1. Cs3CoF6 (Fm-3m): WC (remark: not the ground state) volume 20.3 Å³/atom
2. YVSe2Te2 (P-6m2): PBE+D3(BJ) volume 25.4 Å³/atom
3. FeCl2 (C2/m), on the lattice of MnCl2: PBE+D2 magnetic moment 0.00 μB/atom [expt.: unstrained FeCl2 (R-3m): saturation moment per atom 1.467 μB (single crystal, in a saturating field, 4.2 K, saturation magnetisation above the metamagnetic transition)]
4. Sn2CSi (R3m): SevenNet-0 (machine-learned potential) formation energy 0.56 eV/atom